Crystal	Symmetry	Case	Theory	Remark	Result	measured
MgNiF4	Cmmm	-	GGA-PBEsol	doubtful	directional harmonic mean hole mass ⟨1/mh*⟩⁻¹ 7.672 m₀	-
O4SnTi	Pnc2, #30	-0.8% strain applied along the [010] axis	GGA-PBEsol	doubtful	directional harmonic mean hole mass ⟨1/mh*⟩⁻¹ 1.706 m₀	-
KTlF4	I4/mcm	-	SevenNet-0 (machine-learned potential)	-	frequency of the lowest Γ-point optical mode (negative values denote imaginary frequencies) -45.45 cm-1	-
CuMn3O9P2	P-1, #2	-	PBE+U	-	magnetization M 0.00 Bohr magnetons per atom	-
CuAu-type In0.5Ga0.5As	-	+0.8% (001) biaxial strain	PBEsol+SOC	-	theoretical Eg 0.00 eV	unstrained In0.5Ga0.5As (alloy, F-43m): band gap 0.81 eV
Cd2STe	Cm	+1% biaxial strain in the (010) plane	r²SCAN	-	a-axis lattice constant 29.10 Å; lattice parameter b 4.360 Å; cell parameter along the c axis 7.679 Å; crystal density 5.261 g/cc; mean nearest-neighbor separation 2.631 Å; minimum first-shell distance around Cd 2.543 Å	-
PdNi3Si4	Pm	+3.6% uniaxial strain along [001], other dimensions held	GGA-PBEsol	-	electronic DOS in a window of about ±0.2 eV centered on the Fermi energy 0.328 states/eV per atom; strain-induced change in total energy 11.40 meV atom⁻¹; applied uniaxial stress (σ > 0 for tension) 8.322 GPa	-
AlAs2Br2Nb	-	two-dimensional structure, -0.8% equibiaxial in-plane strain	GGA-PBEsol	doubtful	ionization energy 5.31 eV	-
InPPt2Y	P4/nmm, #129	pressurized to 15 GPa	DFT-LDA	-	electronic DOS in a window of about ±0.2 eV centered on the Fermi energy 0.513 states/eV per atom	-
beta-MoSi2	P6222, #180	-	SevenNet-l3i5 (machine-learned potential)	-	V/N 13.6 Å³/atom	MoSi2 (I4/mmm): volume 13.42 Å³/atom (diffraction)
O5SnW	Pm, #6	shear strain of +3% between the [001] and [010] directions	GGA-PBEsol	doubtful: the cells may differ in a second way, such as a distortion that only some of them made, so their differences needn't come from the stated change	mean nearest-neighbor separation 1.886 Å	-
ordered WSSe0.75Te0.25	Pm, #6	-	r²SCAN+rVV10	-	a-axis lattice constant 5.626 Å; lattice parameter b 3.267 Å; cell parameter along the c axis 13.15 Å; crystal density 8.440 g/cc; mean nearest-neighbor separation 2.462 Å; lattice angle β of the conventional cell 90.69 °	-
Co4Fe3Ni2Sn3	P-3m1, #164	-	PET-OMat-S (machine-learned potential)	-	frequency of the lowest Γ-point optical mode (negative values denote imaginary frequencies) 34.79 cm-1	-
ordered Sn0.25Si0.75O2	C2/m, #12	-	SevenNet-l3i5+D3(BJ) (machine-learned potential)	-	enthalpy of formation -2.39 eV per atom	-
HgZn3S3Se	P3m1	+3% uniaxial strain along [1-100], other dimensions held	Stillinger-Weber (force field)	-	strain-induced change in total energy 7.497 meV atom⁻¹; applied uniaxial stress (σ > 0 for tension) 3.640 GPa	-
Ga2O3	R-3, #148	-	HSE06@PBE	-	theoretical Eg^dir 4.590 eV	Ga2O3 (β, C2/m): smallest direct gap 4.9 eV (ARPES)
AlB5N6	P-62m	-	GFN1-xTB (tight binding)	-	V/N 10.2 Å³/atom	-
alpha-ThSi2-type LaSi2	I41/amd, #141	-	vdW-DF-cx	-	electronic DOS in a window of about ±0.2 eV centered on the Fermi energy 0.518 states/eV per atom	-
NbSe3Ta	P21/m, #11	pressurized to 6 GPa	DFT-LDA	-	electronic DOS in a window of about ±0.2 eV centered on the Fermi energy 0.397 states/eV per atom	-
AsCaFe2P	I4mm, #107	-	DFT-LDA	-	V/N 14.4 Å³/atom	-
ZB AsGa	-	-3% (001) biaxial strain	PBEsol0	-	theoretical Eg 1.87 eV	unstrained AsGa (sphalerite, F-43m): band gap 1.43 eV (at Γ)
C4HfNb2V	R3m, #160	-	LAK	-	electronic DOS in a window of about ±0.2 eV centered on the Fermi energy 0.389 states/eV per atom	-
W2MoO9	Cmmm	-3% biaxial strain in the (010) plane	GGA-PBEsol	doubtful: the gap is so narrow that the bands may be inverted	me* 0.22 m₀	-
rutile O2Sn	P42/mnm, #136	+1.2% (110) biaxial strain	GGA-PBE	-	direction-averaged in-plane stress σip (positive for tension) 4.852 GPa	-